First-principles data

Calculations on orthorhombic BaPt5Au7 in Imm2 with r2SCAN meta-GGA yield a unscreened plasma energy of free electrons of 4.08 eV, a least unscreened plasma energy over polarisations of 3.76 eV, a plasmonic quality −ε1/ε2 at 633 nm of 0.29, a sunlight absorbed by an opaque piece of 39 %, a daylight through a 10 nm film of 29 % and a width of hyperbolic range of 0.00 eV.

Calculations on rhombohedral RbCo2MnBr8 in R-3 with HSE06 hybrid DFT yield a calculated band gap of 0.0 eV.

With r2SCAN+rVV10, we obtain for HgS in Pmn21 a volume of 24 Å³/atom. Measurements on HgS (F-43m) find a volume of 25.05 Å³/atom (diffraction).

Calculations on orthorhombic GaCrSe3 in Pnma with r2SCAN meta-GGA yield an electrons per atom (filled shells, Ga 4s) of 1.0, a band centre from the valence band top (filled shells, Ga 4s) of -7.21 eV, an electrons per atom (filled shells, Ga 4p) of 1.7, an electrons per atom (filled shells, Cr 3d) of 4.7, a band centre from the valence band top (filled shells, Cr 3d) of -1.90 eV and an electrons per atom (filled shells, Se 4p) of 4.5.